{"formula": "wurtzite AlP", "sg": "P63mc", "xc": "GW (G0W0@PBE)", "computed smallest direct gap [eV]": 3.295, "observed": "AlP (F-43m): smallest direct gap 3.6 eV (298 K)"}
{"formula": "Rb2AgTaS4", "sg": "Fddd", "xc": "PBE", "volume [Å³/atom]": 31, "observed": "volume 29.64 Å³/atom (diffraction)"}
{"formula": "Sn2S3Se", "sg": "Ima2", "case": "+2% biaxial strain in the (001) plane", "xc": "HSE06@PBE", "computed smallest direct gap [eV]": 1.404}
{"formula": "cubic perovskite calcium titanate", "case": "at 2.5 GPa", "xc": "PET-OMat-S (machine-learned potential)", "volume [Å³/atom]": 12, "observed": "CaTiO3 (Pnma) at ambient pressure: volume 11.18 Å³/atom (diffraction)"}
{"formula": "HfTiSi2", "sg": "Cmmm", "xc": "PBE", "volume [Å³/atom]": 16}
{"formula": "SnSSe", "case": "sheet", "xc": "r2SCAN", "lowest optical phonon at the zone centre (negative if imaginary) [cm⁻¹]": 136.9}
{"formula": "Mg2HgO3", "sg": "P-3m1", "xc": "HSE06@PBE", "computed smallest direct gap [eV]": 2.437}
{"formula": "Mo3VS7Se", "sg": "P3m1", "case": "-0.5% biaxial strain in the (0001) plane", "xc": "LDA", "net moment [μB/atom]": 0.0}
{"formula": "K3Bi2", "sg": "C2/c", "xc": "PET-OMAD-S (machine-learned potential)", "energy of formation [eV/atom]": -0.3}
{"formula": "GaSbSe2Te", "case": "freestanding sheet, +4.5% biaxial strain in its plane", "xc": "LDA", "remark": "doubtful", "electron affinity [eV]": 5.6}
{"formula": "IGZO", "sg": "R3m", "case": "-1.5% uniaxial strain along [11-20]", "xc": "PBEsol", "mean transverse strain [%]": 0.527}
{"formula": "TaVTe8", "sg": "P422", "case": "+3.6% biaxial strain in the (110) plane", "xc": "LDA", "density of states within about 0.2 eV of the Fermi level [states/eV per atom]": 0.370, "spin polarisation near the Fermi level [%]": 8.57, "largest spin moment on one atom [μB]": 0.395}
{"formula": "ZrVC2", "sg": "C2/m", "case": "-1.6% uniaxial strain along [100]", "xc": "RPBE", "computed band gap [eV]": 0.0}
{"formula": "zinc-blende BeSe", "sg": "F-43m", "xc": "HSE06", "computed band gap [eV]": 3.5, "observed": "band gap 4.2 eV"}
{"formula": "Cd4SSe3", "sg": "Cm", "xc": "r²SCAN+D3(BJ)-ATM", "computed smallest direct gap [eV]": 1.219}
{"formula": "Lu6AuCd", "sg": "Pm-3", "case": "at 6 GPa", "xc": "PBEsol", "density of states within about 0.2 eV of the Fermi level [states/eV per atom]": 1.185}
{"formula": "In4ScAlN6", "sg": "P3m1", "case": "at 20 GPa", "xc": "r2SCAN", "computed smallest direct gap [eV]": 1.351}
{"formula": "SiGe", "sg": "Pm", "case": "-3% uniaxial strain along [001], other dimensions held", "xc": "r2SCAN", "computed smallest direct gap [eV]": 0.502}
{"formula": "CdFeF4", "sg": "I4/mcm", "xc": "PBE+U", "volume [Å³/atom]": 13}
{"formula": "gallium arsenide", "case": "+1.5% biaxial strain in the (001) plane", "xc": "PBEsol", "energy relative to the unstrained cell [meV/atom]": 3.334, "mean in-plane stress, positive in tension [GPa]": 1.633}
{"formula": "CoNi3B2", "sg": "Fmm2", "case": "+2% uniaxial strain along [001]", "xc": "r2SCAN", "net moment [μB/atom]": 0.3}
{"formula": "RbKHgO2", "sg": "I4mm", "xc": "PBE", "remark": "without LO-TO splitting", "top optical phonon [cm-1]": 589}
{"formula": "TiMoN2", "sg": "P6_3/mmc", "case": "at 8 GPa", "xc": "PBEsol", "lowest optical phonon at the zone centre (negative if imaginary) [cm⁻¹]": 138.6}
{"formula": "HgZn3Te4", "sg": "P3m1", "xc": "SevenNet-l3i5+D3(BJ) (machine-learned potential)", "bulk modulus [GPa]": 46}